formula & symmetry & case & theory & calculated smallest direct gap [eV] & experimental value \\
\hline
cubic Ca$_{3}$AsCl$_{3}$ & Pm$\bar{3}$m, no. 221 & - & HSE06@PBE & 2.826 & - \\
monoclinic MgZn$_{3}$O$_{4}$ & Cm, no. 8 & - & r²SCAN+D3(BJ) & 1.810 & MgZn3O4 (alloy, P63mc): band gap = 3.83 eV (film, optical absorption) \\
monoclinic yttrium tantalate (YTaO$_{4}$) & P2$_{1}$, no. 4 & (010)-plane biaxial strain: +1% & r2SCAN & 3.834 & unstrained YTaO4 (C2/c): band gap = 5.0 eV (transmittance) \\
orthorhombic Al$_{4}$SnSiO$_{10}$ & Amm2, no. 38 & - & PBE+D3(BJ) & 3.815 & - \\
tetragonal HgZnSiSe$_{2}$S$_{2}$ & P$\bar{4}$, no. 81 & (110)-plane biaxial strain: -3% & PBE+D3(BJ) & 1.332 & - \\
CdZnF4 & - & sheet, +2.4% uniaxial strain along a shortest lattice vector & HSE06@PBE & 6.345 & - \\
LiAgH2 & R-3m & - & PBEsol & 0.174 & - \\
orthorhombic HfSi$_{2}$O$_{6}$ & C222, no. 21 & P = 3 GPa & HSE06 & 6.981 & - \\
monoclinic Ga$_{3}$AlO$_{6}$ & Cm, no. 8 & P = 8 GPa & HSE06@PBE & 4.715 & Al0.5Ga1.5O3 (alloy, monoclinic beta, C2/m): band gap = 5.15 eV (film, XPS energy loss onset) \\
monoclinic NaOH & P21/m & +0.8% uniaxial strain along [001] & GLLB-SC & 6.861 & - \\
tetragonal Pb$_{2}$TiZrO$_{6}$ & P4/mmm, no. 123 & - & PBE & 2.286 & - \\
tetragonal SnSi$_{3}$ & P$\bar{4}$m2, no. 115 & - & PBE & 0.494 & - \\
ZnS & F-43m & on the lattice of ZnSe & GW (G0W0 from PBEsol) & 2.556 & unstrained ZnS (sphalerite, F-43m): band gap = 3.6 eV \\
rhombohedral Ga$_{5}$Al$_{2}$P$_{2}$As$_{5}$ & R3m, no. 160 & - & PBE & 0.666 & - \\
tetragonal Ba$_{2}$LaVO$_{6}$ & I4/m, no. 87 & - & LAK & 2.126 & - \\
MgZnO2 & P-4m2 & - & HSE03 & 3.456 & MgZnO2 (alloy, P63mc): band gap = 4.5 eV (film) \\